| crystal | space group | system | theory | remark | result | experiment |
|---|---|---|---|---|---|---|
| SnGe3O8 | P3221 | - | r2SCAN | - | volume 14 Å3/atom | - |
| hafnium titanium oxide HfTi2O6 | C2/m | - | r²SCAN+rVV10 | - | bulk elastic modulus 174 GPa | - |
| (131)-oriented intermetallic ZrRh surface | Cmcm | - | r2SCAN | - | electron work function 4.0 eV | - |
| potassium holmium oxide KHoO2 | R-3m | - | G₀W₀@r²SCAN | 4f levels left out | min. Eg^dir (G0W0, r2SCAN start) 6.42 eV; energy difference between the lowest direct and fundamental quasiparticle gaps (G₀W₀, r²SCAN starting point) 0.00 eV | - |
| La2Mg2GeO7 | P-42_1m | - | r2SCAN | - | magnetic moment 0.0 Bohr magnetons per atom | - |
| 3R delafossite YCuO2 | - | zinc at an interstitial site | r2SCAN | - | binding energy (BE) of one additional Zn atom -2.13 eV; insertion voltage V_ins (one Zn atom added) -1.06 V; volume occupied by a single inserted Zn atom 4.2 Å^3; change in total magnetization of the cell upon insertion of one Zn atom 0.00 μB | - |
| Sr2PtZn | R3m | - | r²SCAN+rVV10 | - | shear modulus 11 GPa; Young's modulus E 29 GPa | - |
| cadmium arsenide CdAs2 | I4_122 | - | r²SCANh | - | enthalpy of formation -0.2 eV atom⁻¹ | formation enthalpy -23.4 kJ/mol (by electromotive force measurements) |
| coloradoite (HgTe) | - | - | r²SCAN+rVV10 | - | calculated density 7.84 g/cm^3; E_hull (compound itself excluded from the hull) -157 meV per atom; crystal binding energy relative to isolated atoms 1.78 eV atom⁻¹; Fermi-level density of states 0.00 per eV per atom | density 8.0855 g/cm³ (sphalerite, 298 K, X-ray density), cohesive energy 295 kJ/mol (heats of formation) |
| TaNb4Se2S2 | C2/m | - | r²SCAN+rVV10 | - | bulk elastic modulus 138 GPa | - |
| In7Sb24AsS48 | Cm | - | r²SCAN+rVV10 | - | enthalpy of formation -0.3 eV atom⁻¹ | - |
| Ti3PdO | I4/mcm | - | r2SCAN | the magnetic order is undecided | maximum local magnetic moment 0.37 μB; Js 0.23 T; magnitude of the spin polarization at the Fermi level 19 %; energy by which FM order is favored over the best competing order 4 meV per magnetic atom | - |
| titanium niobium molybdenum boride Ti3Nb2MoB4 | Amm2 | - | r2SCAN | - | bulk elastic modulus 227 GPa | - |
| gallium aluminum oxide GaAlO3 | Pna2_1 | (102) surface | r2SCAN | - | γ_surf 1.6 J/m2 | - |
| strontium cadmium oxide Sr3CdO4 | Pm-3m | - | HSE06 | - | calculated direct band gap 2.17 eV; calculated band gap including spin-orbit coupling 1.89 eV | - |
| CaThSb2 | R-3m | - | r²SCAN+rVV10 | - | shear modulus 33 GPa; Young's modulus E 82 GPa | - |
| osmium molybdenum nitride OsMo17N36 | Cm | - | r2SCAN | - | calculated density 7.56 g/cm^3; E_hull (compound itself excluded from the hull) 97 meV per atom; crystal binding energy relative to isolated atoms 5.43 eV atom⁻¹ | - |
| lead chromium zirconium oxide Pb8CrZr7O24 | Pm-3m | - | r²SCANh | - | maximum local magnetic moment 1.73 μB; Js 0.04 T | - |
| CsHf2Sb3O12 | R-3c | - | PBE0 | - | volume 19 Å3/atom | - |
| Tb2SeF4 | R-3m | - | r2SCAN | - | enthalpy of formation -4.0 eV atom⁻¹ | - |
| otavite (CdCO3) | R-3c | - | r2SCAN | - | calculated density 4.98 g/cm^3; crystal binding energy relative to isolated atoms 4.95 eV atom⁻¹ | density 4.96 g/cm³ |
| CIPS (CuInP2S6) | Cc | - | r2SCAN | - | volume 22 Å3/atom | - |
| Na3LaTa4O12F2 | R-3m | - | HSE06 | - | calculated direct band gap 5.36 eV | - |
| Ag2ZnSiTe4 | I-4 | (100) surface | r²SCAN+rVV10 | perhaps lowered by a distortion | γ_surf 0.5 J/m2 | - |